Calculated properties

Crystal  Symmetry  Functional  Remark  Highest phonon wavenumber at q = 0 (without LO–TO splitting) [cm⁻¹]  measured
CSi  P-6m2  GFN1-xTB (tight binding)  without LO-TO splitting  891  CSi (3C (zinc blende), F-43m): highest zone-centre phonon 797.5 cm⁻¹ (292 K, FTIR reflectance)
CdSeTe5Zn5  P3m1  Stillinger-Weber (force field)  without LO-TO splitting  299  -